{"formula": "TaNBr", "sg": "Cmmm", "xc": "DFT (PBE)", "formation energy per atom [eV atom⁻¹]": -0.6}
{"formula": "tetragonal YTiGe", "sg": "P4/nmm, tetragonal", "xc": "revPBE", "remark": "doubtful: it includes the strain energy of another functional's geometry", "formation energy per atom [eV atom⁻¹]": -0.7}
{"formula": "monoclinic ordered Ti₀.₅Zr₀.₅O₂", "sg": "Pc, monoclinic", "xc": "DFT (PBEsol)", "formation energy per atom [eV atom⁻¹]": -3.3, "measured": "ZrTiO4 (Pbcn): formation enthalpy = -2024.1 kJ/mol (298 K)"}
{"formula": "orthorhombic Co₅Cu₃", "sg": "Fmm2, orthorhombic", "xc": "DFT (PBEsol)", "formation energy per atom [eV atom⁻¹]": 0.1}
{"formula": "rhombohedral Cu₄GeP₁₀", "sg": "R3m, rhombohedral", "xc": "DFT (PBEsol)", "formation energy per atom [eV atom⁻¹]": -0.1}
{"formula": "tetragonal Ca₂H₂ClBr", "sg": "P4mm, tetragonal", "xc": "PBE+D3(BJ)", "formation energy per atom [eV atom⁻¹]": -1.6}
{"formula": "BiTe", "sg": "Fm-3m", "xc": "DFT (PBEsol)", "formation energy per atom [eV atom⁻¹]": -0.1, "measured": "BiTe (P-3m1): formation enthalpy = -34 kJ/mol (298 K, EMF of concentration cells)"}
{"formula": "orthorhombic MoTi₂VO₈", "sg": "Cmm2, orthorhombic", "xc": "DFT (PBEsol)", "remark": "doubtful: it includes the strain energy of another functional's geometry", "formation energy per atom [eV atom⁻¹]": -2.6}
{"formula": "Cd2MoSiO6", "sg": "Fm-3m", "xc": "DFT (PBEsol)", "formation energy per atom [eV atom⁻¹]": -1.6}
{"formula": "trigonal TiTa₂C₃", "sg": "P3̄m1, trigonal", "xc": "MACE-MPA-0 (machine-learned potential)", "formation energy per atom [eV atom⁻¹]": -0.8}
{"formula": "cubic TaTi₃", "sg": "Fm3̄m, cubic", "xc": "DFT (PBE)", "formation energy per atom [eV atom⁻¹]": 0.1}
{"formula": "cubic ordered SrTi₀.₅Hf₀.₅O₃", "sg": "Fm3̄m, cubic", "xc": "DFT (PBE)", "remark": "doubtful: it includes the strain energy of another functional's geometry", "formation energy per atom [eV atom⁻¹]": -3.4}
{"formula": "NaYZr2O6", "sg": "Amm2", "case": "started as Amm2", "xc": "DFT (PBE)", "formation energy per atom [eV atom⁻¹]": -3.1}
{"formula": "monoclinic Cu₅In₄Sn", "sg": "Cm, monoclinic", "xc": "rSCAN", "remark": "doubtful: it includes the strain energy of another functional's geometry", "formation energy per atom [eV atom⁻¹]": 0.1}
{"formula": "tetragonal GST124 (GeSb₂Te₄)", "sg": "I4̄m2, tetragonal", "xc": "DFT (PBE)", "remark": "doubtful: it includes the strain energy of another functional's geometry", "formation energy per atom [eV atom⁻¹]": 0.0, "measured": "GeSb2Te4 (layered tetradymite-like, R-3m): formation enthalpy = -79.14 kJ/mol (298 K, silver-saturated, extrapolated from 455-505 K, EMF of galvanic cells)"}
{"formula": "IrAl3", "sg": "P63/mmc", "xc": "PET-OMAD-S (machine-learned potential)", "formation energy per atom [eV atom⁻¹]": -0.6}
{"formula": "trigonal TiSn₃S₇Se", "sg": "P3m1, trigonal", "xc": "DFT-LDA", "remark": "doubtful: it includes the strain energy of another functional's geometry", "formation energy per atom [eV atom⁻¹]": -0.7}
{"formula": "Al2SbCl", "sg": "R-3m", "xc": "PET-OMat-S (machine-learned potential)", "formation energy per atom [eV atom⁻¹]": -0.1}
{"formula": "orthorhombic GeSc₂Se₂Te₂", "sg": "Imm2, orthorhombic", "xc": "DFT (PBEsol)", "formation energy per atom [eV atom⁻¹]": -1.0}
{"formula": "trigonal InGa₂As₃", "sg": "P3m1, trigonal", "xc": "rSCAN", "formation energy per atom [eV atom⁻¹]": -0.4}
{"formula": "cubic Pb₂TiMoO₆", "sg": "Fm3̄m, cubic", "xc": "optB88-vdW", "formation energy per atom [eV atom⁻¹]": -2.3}
{"formula": "ScTiO3", "sg": "R3m", "xc": "MACE-MPA-0 (machine-learned potential)", "formation energy per atom [eV atom⁻¹]": -3.0}
{"formula": "PbLa2HfO6", "sg": "P21/c", "xc": "DFT-LDA", "formation energy per atom [eV atom⁻¹]": -3.3}
{"formula": "rock-salt cadmium sulfide", "case": "initial space group Pmmn", "xc": "PBE+D3(BJ)", "formation energy per atom [eV atom⁻¹]": -0.6, "measured": "CdS (hexagonal, P63mc): formation enthalpy = -161.9 kJ/mol"}
{"formula": "rhombohedral ordered GaSb₀.₈As₀.₂", "sg": "R3m, rhombohedral", "xc": "DFT-LDA", "formation energy per atom [eV atom⁻¹]": -0.1}
{"formula": "Sb2Te3", "sg": "Immm", "xc": "SevenNet-l3i5 (machine-learned potential)", "remark": "doubtful: it includes the strain energy of another functional's geometry", "formation energy per atom [eV atom⁻¹]": 0.0, "measured": "Sb2Te3 (R-3m): formation enthalpy = -59.05 kJ/mol (powder, 298 K, EMF with glycerol electrolyte)"}
{"formula": "monoclinic chromium thiophosphate (CrPS₄)", "sg": "C2/m, monoclinic", "case": "FM ordering", "xc": "r2SCAN meta-GGA", "remark": "doubtful: it includes the strain energy of another functional's geometry", "formation energy per atom [eV atom⁻¹]": -0.6}
{"formula": "cubic Cs₂AgInI₆", "sg": "Fm3̄m, cubic", "xc": "DFT (PBE)", "formation energy per atom [eV atom⁻¹]": -1.0}
{"formula": "MoSe2", "case": "sheet", "xc": "MS2", "formation energy per atom [eV atom⁻¹]": -0.7}
{"formula": "Ti2Co2GeSi", "sg": "Pmn21", "xc": "SevenNet-0 (machine-learned potential)", "formation energy per atom [eV atom⁻¹]": -0.8}
{"formula": "orthorhombic ordered Ba₀.₇₅Sr₀.₂₅Si₂", "sg": "Cmmm, orthorhombic", "xc": "DFT (PBEsol)", "formation energy per atom [eV atom⁻¹]": -0.4}
{"formula": "tetragonal ordered CsSrCl₁.₅I₁.₅", "sg": "P4̄m2, tetragonal", "xc": "DFT (PBE)", "formation energy per atom [eV atom⁻¹]": -2.0}